{"compound": "underdense amorphous InGaZnO4 of density 5.24 g/cm³", "system": "In atom (bonded to 5 O at 2.03 to 2.54 Å), pristine structure from quench run 8", "method": "LAK on r2SCAN geometries", "remark": "such values missed their lab check, which had only other elements; a learned potential made the glass", "quadrupole coupling C_Q of ¹¹⁵In [MHz]": -259}
{"compound": "diamond cubic Si", "space_group": "Fd-3m", "system": "interstitial B, charge +1, no free-carrier scattering, 1e20 defects/cm³", "method": "r2SCAN + T-matrix and Boltzmann transport", "remark": "this method missed its lab check on dopants that give free carriers", "mean phonon-defect scattering rate (1 THz) [ns⁻¹]": 0.014, "mean phonon-defect scattering rate (1.5 THz) [ns⁻¹]": 0.091, "mean phonon-defect scattering rate (2 THz) [ns⁻¹]": 0.37, "mean phonon-defect scattering rate (3 THz) [ns⁻¹]": 4.6, "mean phonon-defect scattering rate (4 THz) [ns⁻¹]": 42, "mean phonon-defect scattering rate (6 THz) [ns⁻¹]": 130}
{"compound": "bare TiN(100)", "system": "reaction Hf(NEtMe)4 → Hf(NEtMe)3* + NEtMe* (Hf(NEtMe)4 = tetrakis(ethylmethylamido)hafnium), 1.16 nm² cell", "method": "r2SCAN+rVV10", "remark": "crowded by its periodic images", "Hf-N distance at the transition state (a bond that the reaction breaks) [Å]": 3.57, "lower bound on the transition state's imaginary frequency [cm-1]": 164}
{"compound": "CH3⁻ formation from CH3CF3 by gas-phase DEA with loss of neutral CF3", "system": "parent molecule: 1,1,1-trifluoroethane", "method": "r2SCAN-D4//ωB97X-D3(BJ)", "remark": "not checked against measurements", "thermochemical threshold energy at 0 K [eV]": 4.14}
{"compound": "the CsCl-type RuAl(110) / about 10 Å of melt-quenched W2C / CsCl-type RuAl(110) junction", "system": "the lowest in energy of 3 small samples, listed from the bottom up, close-packed rows parallel", "method": "DFT (r2SCAN)", "remark": "a learned potential made the glass", "mean Bader charge of the interlayer's W atoms [e]": 0.73, "mean Bader charge of the interlayer's C atoms [e]": -1.56}
{"compound": "gas-phase reaction Ni(EtCp)2 + H2 → Ni(EtCp)H + EtCpH", "method": "ωB97M-V//PBE0-D3(BJ)", "remark": "not checked against measurements", "reaction enthalpy at 298 K [kJ/mol]": 151.5, "Gibbs energy of reaction at 298 K and 1 bar [kJ/mol]": 128, "Gibbs energy of reaction at 500 K and 1 bar [kJ/mol]": 111, "Gibbs energy of reaction at 700 K and 1 bar [kJ/mol]": 95}
{"compound": "ReCoB", "space_group": "#62", "system": "cell setting with b < a < c", "method": "DFT (r2SCAN)", "lattice constant a [Å]": 5.599, "lattice constant b [Å]": 3.241, "lattice constant c [Å]": 6.466, "expt.": "a = 5.648, b = 3.221, c = 6.554 Å (diffraction, on the paper's own axes)"}
{"compound": "one Co atom on free-standing monolayer h-BN with a single B vacancy whose 3 rim atoms are replaced by O", "method": "r2SCAN+rVV10", "remark": "this method missed its lab check", "binding energy (at its deepest site, against the free atom, positive if bound) [eV]": 0.95, "energy relative to the free atom (at the transition state for passing through) [eV]": 1.10, "energy relative to bulk Co (at its deepest site) [eV]": 3.94, "energy relative to bulk Co (at the transition state for passing through) [eV]": 5.99, "energy relative to an adatom on the pristine sheet (at its deepest site) [eV]": -0.19, "energy relative to an adatom on the pristine sheet (at the transition state for passing through) [eV]": 1.85}